Computed values

GW (G0W0 from r²SCAN) gives rhombohedral ordered Mg0.8Hg0.2S in R3m, rhombohedral a calculated E_g (direct) of 2.600 eV.
hybrid DFT (HSE06) predicts that cubic YRhTe in F-43m, cubic has a calculated E_g (direct) of 0.892 eV.
revM11 gives monoclinic CaInO2Cl in C2/m, monoclinic a calculated E_g (direct) of 10.02 eV.
HISS predicts that cubic Ba2ZrSnO6 in Fm-3m, cubic (at 3 gigapascals) has a calculated E_g (direct) of 7.116 eV. Experiment gives BaZr0.5Sn0.5O3 (alloy, Pm-3m) at ambient pressure a band gap of 4.2 eV (UV-vis diffuse reflectance at room temperature).
MVS predicts that monoclinic Cs2NaInI4 in P2/m, monoclinic has a calculated E_g (direct) of 3.288 eV.
DFT (r2SCAN) predicts that tetragonal In2AlBN4 in I-4, tetragonal (under uniaxial strain of -1% in the [110] direction) has a calculated E_g (direct) of 1.929 eV.
DFT (r2SCAN) predicts that HgZn4SSe4 in R3m (+1% biaxial strain in the (10-10) plane, other dimensions held) has a calculated E_g (direct) of 0.608 eV.
hybrid DFT (HSE06) gives monoclinic ordered Sc0.5Ga0.5N in Cm, monoclinic (under uniaxial strain of -1% in the [010] direction) a calculated E_g (direct) of 3.091 eV, an energy relative to the unstrained structure of 0.802 meV per atom and a tension-positive uniaxial stress of -2.085 GPa.
rVV10 gives t-selenium (under biaxial strain of -2.25% in the (10-10) plane) a calculated E_g (direct) of 0.836 eV. Measurements on unstrained Se (P3221) find a smallest direct gap of 1.95 eV (at an unstated temperature).
B3PW91 gives tetragonal PbSiN2 in I-42d, tetragonal (at the lattice parameters of CaSiN2) a calculated E_g (direct) of 2.004 eV.
SCAN predicts that tetragonal K2MgSnTe4 in I-42m, tetragonal has a calculated E_g (direct) of 1.411 eV.
HISS predicts that rhombohedral AsRhF6 in R-3, rhombohedral has a calculated E_g (direct) of 4.486 eV.